HgTe (space group F-43m), (110) surface, 11.8 Å film by GGA-PBE => valence band maximum below the vacuum level 4.9 eV [expt.: HgTe (F-43m): ionisation energy = 5.5 eV (photoelectric threshold)]
(010) monoclinic CdZnTe2 surface (space group Cm), 8.8 Å thick by r²SCAN => valence band maximum below the vacuum level 5.5 eV
(100) orthorhombic Cd2SSe surface (space group Pmn2_1), 4.2 Å thick by HSE06@PBE => valence band maximum below the vacuum level 6.5 eV
SnPtTeSSe2, 2D slab by r²SCAN (remark: doubtful) => valence band maximum below the vacuum level 5.6 eV
(100) rutile germanium oxide surface (space group P4_2/mnm), 13.3 Å thick by revPBE+D3(BJ) => valence band maximum below the vacuum level 8.2 eV
BiSb3S3Te3, neutral S vacancy (next to 2 Bi and 1 Sb) in a sheet, 20-atom supercell by HSE06@PBE (remark: doubtful) => valence band maximum below the vacuum level 5.1 eV
galena (lead sulphide) (space group Fm-3m), (110) surface, 10.6 Å thick by r²SCAN => valence band maximum below the vacuum level 4.5 eV [expt.: PbS (Fm-3m): ionisation energy = 5 eV (photoemission threshold)]
(010) ferroelectric sodium nitrite surface, 5.5 Å thick by GGA-PBE => valence band maximum below the vacuum level 6.4 eV
monoclinic Sb4S3SeTe2 (space group Pm), 2D slab, 3-layer stack by LDA (remark: doubtful) => valence band maximum below the vacuum level 4.9 eV
monoclinic Sn4Se5S3 (space group Cm), 2D slab, 1 ML by SCAN (remark: doubtful) => valence band maximum below the vacuum level 6.4 eV
orthorhombic titania (TiO2) (space group Pnma), (001) surface, 13.5 Å thick by GGA-PBEsol => valence band maximum below the vacuum level 6.6 eV [expt.: TiO2 (P42/mnm): ionisation energy = 7.36 eV (single crystal, (001) face, photoelectron spectroscopy)]
3R-MoSSe, 2D slab, 2-layer stack by PBE+D3(BJ) (remark: doubtful) => valence band maximum below the vacuum level 5.7 eV
HfTiSe4 (space group C2/m), sheet, 1 layer by r²SCAN => valence band maximum below the vacuum level 5.6 eV
(11-20) trigonal GaAlNP surface (space group P3m1), 3.5 Å thick by r²SCAN => valence band maximum below the vacuum level 5.9 eV
Zn5S4Se (space group R3m), (11-20) surface, 3.9 Å film by PW91 => valence band maximum below the vacuum level 6.2 eV
tetragonal thorium oxide sulfide (ThOS) (space group P4/nmm), (100) surface, 3.9 Å thick by r²SCAN => valence band maximum below the vacuum level 6.8 eV